Computed values

Crystal & Symmetry & System & Method & Result & lab value \\
\hline
TaPt2 & I4/mmm & - & r²SCAN & lattice parameter a 3.390 Å; cell length c 8.434 Å; density 19.57 g cm⁻³; mean nearest-neighbor separation 2.740 Å; closest atom–atom distance 2.731 Å & - \\
1T-titanium disulfide & - & point defect Fe$_\text{Ti}$, with 25% iron & r2SCAN+rVV10 & lattice parameter a 3.389 Å; cell length c 5.735 Å; average distance from the dopant site to its 6 nearest neighbors 2.386 Å; change in cell volume per atom -1.311 % & - \\
L21 HoCu2In & - & - & PBEsol & lattice parameter a 6.536 Å & a = 6.576 Å (diffraction) \\
monoclinic HfTaSn$_{2}$S$_{8}$ & C2/m & point defect Al$_\text{Sn}$, substitution level 1/4 & r2SCAN+D3(BJ) & lattice parameter a 23.75 Å; b-axis length 3.549 Å; cell length c 6.168 Å; average distance from the dopant site to its 6 nearest neighbors 2.435 Å; change in cell volume per atom -3.874 % & - \\
macedonite (PTO) & - & point defect Sc$_\text{Pb}$, substitution level 1/8 & r²SCAN & lattice parameter a 3.823 Å; cell length c 4.516 Å; change in cell volume per atom -0.385 % & - \\
orthorhombic CuRh$_{2}$Sn$_{2}$ & Pmma & - & r²SCAN & lattice parameter a 5.500 Å; b-axis length 4.148 Å; cell length c 7.517 Å & - \\
monoclinic GeSi$_{3}$C$_{3}$Sn & C2 & - & HSE06 & lattice parameter a 10.62 Å; b-axis length 4.783 Å; cell length c 9.560 Å & - \\
tetragonal PdCu$_{3}$ & I4/mmm & - & r²SCAN & lattice parameter a 3.710 Å; cell length c 7.202 Å; density 9.954 g cm⁻³; mean nearest-neighbor separation 2.585 Å; closest atom–atom distance 2.585 Å & - \\
orthorhombic Mg$_{2}$ZnSSe$_{2}$ & Cmc2$_{1}$ & - & HSE06 & lattice parameter a 12.36 Å; b-axis length 7.085 Å; cell length c 6.588 Å; density 3.499 g cm⁻³; mean nearest-neighbor separation 2.430 Å; closest atom–atom distance 2.359 Å & - \\
CuBC4N4 & P-43m & Al substituting for Cu, 1 in 4 & r²SCAN & lattice parameter a 5.362 Å; average distance from the dopant site to its 4 nearest neighbors 1.828 Å; change in cell volume per atom -1.315 % & - \\
tetragonal MoAl$_{4}$ & I4/m & - & r²SCAN & lattice parameter a 6.557 Å; cell length c 3.507 Å; density 4.491 g cm⁻³; mean nearest-neighbor separation 2.663 Å; closest atom–atom distance 2.652 Å & MoAl4 (Cm): density = 4.287 g/cm³ (X-ray) \\
hexagonal CaCu$_{2}$Ge & P6$_{3}$/mmc & - & r²SCAN & lattice parameter a 4.150 Å; cell length c 9.868 Å & - \\
rhombohedral Pt$_{3}$AuSb$_{8}$ & R$\bar{3}$ & point defect Si$_\text{Sb}$ (next to 1 Au, 2 Pt and 1 Sb), substitution level 1/16 & r²SCAN & lattice parameter a 9.215 Å; cell length c 11.27 Å; average distance from the dopant site to its 4 nearest neighbors 2.578 Å; change in cell volume per atom -2.032 % & - \\
tetragonal Sc$_{4}$ZrZn & P4/mmm & point defect Ag$_\text{Zn}$, substitution level 1/4 & r²SCAN & lattice parameter a 3.258 Å; cell length c 12.87 Å; average distance from the dopant site to its 8 nearest neighbors 2.902 Å; change in cell volume per atom 0.587 % & - \\
tetragonal ordered Ba$_{0.5}$Sr$_{0.125}$Ca$_{0.375}$ & P4/mmm & - & r²SCAN & lattice parameter a 6.814 Å; cell length c 9.666 Å & - \\
tetragonal Mn$_{3}$Fe$_{4}$Pd$_{3}$Ni$_{4}$ & P4mm & - & PBEsol & lattice parameter a 2.649 Å; cell length c 24.48 Å & - \\
CuAu-ordered copper indium sulfide & P$\bar{4}$m2 & point defect Ag$_\text{In}$, substitution level 1/8 & r²SCAN & lattice parameter a 3.922 Å; cell length c 5.491 Å; average distance from the dopant site to its 4 nearest neighbors 2.498 Å; change in cell volume per atom -0.503 % & - \\
orthorhombic Cd$_{2}$Zn$_{3}$S$_{2}$Se$_{3}$ & Imm2 & - & HSE06 & lattice parameter a 4.054 Å; b-axis length 4.071 Å; cell length c 29.05 Å; density 5.001 g cm⁻³; mean nearest-neighbor separation 2.476 Å; closest atom–atom distance 2.385 Å & - \\
trigonal Au$_{3}$In$_{4}$Bi$_{3}$ & P3m1 & - & r²SCAN & lattice parameter a 4.502 Å; cell length c 15.41 Å & - \\
rhombohedral RbZn$_{2}$BO$_{3}$Br$_{2}$ & R32 & point defect Cl$_\text{Br}$, substitution level 1/8 & r²SCAN & lattice parameter a 4.984 Å; cell length c 29.20 Å; mean shortest interatomic distance from the doping site 2.272 Å; change in cell volume per atom -0.970 % & - \\
tetragonal Cd$_{2}$Hg$_{3}$Zn$_{3}$S$_{8}$ & P$\bar{4}$ & point defect Mg$_\text{Zn}$ (site 1 of 2), substitution level 1/6 & r²SCAN & lattice parameter a 5.734 Å; cell length c 11.40 Å; average distance from the dopant site to its 4 nearest neighbors 2.435 Å; change in cell volume per atom 0.925 % & - \\
orthorhombic CdMg$_{2}$ZnTe$_{4}$ & Pmm2 & - & HSE06 & lattice parameter a 4.519 Å; b-axis length 9.067 Å; cell length c 6.410 Å; density 4.658 g cm⁻³; mean nearest-neighbor separation 2.736 Å; Zn–neighbour distance averaged over the 4 closest atoms 2.686 Å & - \\
trigonal Zn$_{3}$SSe$_{2}$ & P31m & point defect Cu$_\text{Zn}$ (next to 4 Se), substitution level 1/18 & r²SCAN & lattice parameter a 6.785 Å; cell length c 6.481 Å; average distance from the dopant site to its 4 nearest neighbors 2.393 Å; change in cell volume per atom -0.653 % & - \\
orthorhombic Mg$_{2}$Cd$_{2}$ZnS$_{5}$ & Imm2 & - & r²SCAN & lattice parameter a 4.016 Å; b-axis length 4.019 Å; cell length c 28.56 Å & - \\